L10 TiAl, external pressure of 8 GPa; DFT (r2SCAN); ρph(300 K) in the ab plane: 12.84 uOhm cm; ρc (phonon-limited, 300 K): 23.11 uOhm cm; electron-phonon coupling constant λ: 0.379; electron mean free path λ (300 K): 6.678 nm; vs experimental value: TiAl (phase not stated) at ambient pressure: resistivity = 48.5 μΩ cm (fused sample)
alpha-Ca, +4.5% [001]/[110] shear strain; DFT (r2SCAN); resistivity ρ at 300 K: 6 uOhm cm; vs experimental value: unstrained Ca (Fm-3m): resistivity = 3.42 μΩ cm (298 K)
B2 RhAl (space group Pm-3m); DFT (PBEsol); formation enthalpy: -1.1 eV atom⁻¹; vs experimental value: formation enthalpy = -212.7 kJ/mol (powder, direct synthesis calorimetry)
BAs (space group F-43m, #216), keeping the BP lattice; DFT (PBE); computed minimum direct band gap: 3.518 eV; vs experimental value: unstrained BAs (F-43m): smallest direct gap = 4.12 eV (298 K, ellipsometry)
B2 ScAg (space group Pm-3m, #221); DFT (PBEsol); electronic DOS in a window of about ±0.2 eV centered on the Fermi energy: 0.866 states/eV per atom; mean Fermi velocity ⟨vF⟩: 4.274 10⁵ m/s; C11: 122.7 GPa; C12: 76.00 GPa; C44: 48.86 GPa
ZrCoBi (space group F-43m, #216); DFT (PBEsol); lowest ω_opt(Γ) (< 0 if imaginary): 178.7 cm^-1; average κL at 300 K: 17.36 W/(m·K); κl,avg (300 K, no isotope scattering): 17.69 W/(m·K); vs experimental value: thermal conductivity = 16.2 W/(m K) (polycrystal, 98.1% dense, 295 K, less the electrons' part, laser flash)
zinc-blende AlAs (space group F-43m); PET-OMAD-S (machine-learned potential); atomic volume: 23 Å3/atom; vs experimental value: volume = 22.67 Å³/atom (diffraction)
SrPd2Si2 (space group I4/mmm, #139); DFT (PBEsol); electronic DOS in a window of about ±0.2 eV centered on the Fermi energy: 0.561 states/eV per atom; Hill shear modulus: 47.37 GPa; Young's modulus E in the Hill approximation: 123.2 GPa; C11: 167.1 GPa; C12: 59.00 GPa; C13: 79.75 GPa